Calculated properties

crystal & space group & theory & atomic volume [A^3/atom] & lab value \\
\hline
trigonal NaCaNpBr$_6$ & P$\bar{3}$1c & r2SCAN+rVV10 & 33 & - \\
cubic VFe$_4$Pt & F$\bar{4}$3m & DFT (r2SCAN) & 13 & - \\
monoclinic Cu$_3$SnBr$_2$F$_6$ & C2/m & DFT (r2SCAN) & 19 & - \\
Li4BiInO6 & C2 & DFT (r2SCAN) & 10 & - \\
cubic Cs$_3$Co(NO$_2$)$_6$ & Fm$\bar{3}$ & r2SCAN+U & 16 & - \\
monoclinic PuB$_4$O$_8$ & C2/c & DFT (r2SCAN) & 9 & - \\
orthorhombic LaY$_2$Mg$_3$Ir$_3$ & Amm2 & DFT (r2SCAN) & 21 & - \\
hexagonal In$_2$Te$_3$ & P6$_1$ & r2SCAN+rVV10 & 36 & In2Te3 (F-43m): volume 35.18 Å³/atom (diffraction) \\
tetragonal Pd$_5$Cu$_4$Ga & P4/mmm & DFT (r2SCAN) & 13 & - \\
Cs3Sc3ZrTe8 & R-3m & r2SCAN+rVV10 & 37 & - \\
tetragonal Cu$_2$MnSiSe$_4$ & I$\bar{4}$2m & DFT (r2SCAN) & 22 & - \\
triclinic AgCu$_2$GeF$_8$ & P$\bar{1}$ & r2SCAN+U & 13 & - \\